Calculated properties

HSE06@PBE predicts that HgTe (P3221) has a calculated band gap Eg of 1.12 eV. Experimentally, HgTe (F-43m) has a band gap of 0 eV (a semimetal, at an unstated temperature). HSE06@PBE gives magnesium monosulfide (MgS) (P6_3mc) (uniaxial strain ∥ [1-100]: -1%) a calculated band gap Eg of 4.39 eV. PBE predicts that LaNi2P2 (I4/mmm) (+3.6% shear, axes [110] and [001]) has a calculated band gap Eg of 0.00 eV. In the lab, unstrained LaNi2P2 (I4/mmm) shows a band gap of 0 eV (a metal, no gap). r2SCANh predicts that ScGe2SbSe5 (P3m1) (biaxially strained by -0.75% in the (0001) plane) has a calculated band gap Eg of 1.05 eV. HSE06 gives CsRbCl8 (Pc) a calculated band gap Eg of 3.95 eV. PBEsol gives W2TiRuO8 (P2/m) (biaxially strained by +3% in the (001) plane) a calculated band gap Eg of 0.00 eV. mBJ gives MgGa2GeN4 (Pmm2) (+1% biaxial strain in the (001) plane) a calculated band gap Eg of 2.21 eV. HSE06@PBE predicts that Cs2Pb2Cl3Br3 (Pmmm) (uniaxial strain ∥ [010]: +1.6%) has a calculated band gap Eg of 2.07 eV. Measurements on unstrained CsPbBr1.5Cl1.5 (alloy, Pnma) find a band gap of 2.6 eV (diffuse reflectance). B3LYP gives SrCaTi2O6 (I-42m) (+4.5% shear strain between [100] and [001]) a calculated band gap Eg of 4.14 eV. PBEsol0 predicts that ScGaAl2N4 (P-42m) has a calculated band gap Eg of 5.04 eV. GFN1-xTB (tight binding) gives zinc-blende SiGe (F-43m) (-0.75% biaxial strain in the (001) plane) a calculated band gap Eg of 0.28 eV. When Si0.5Ge0.5 (alloy, amorphous) is measured, the optical gap is 1.45 eV (film, hydrogenated a-Si,Ge:H, about 50 at.% Ge, glow discharge, Tauc plot). HSE06@PBE predicts that Li4BaSe2I2 (P4/mmm) has a calculated band gap Eg of 2.30 eV.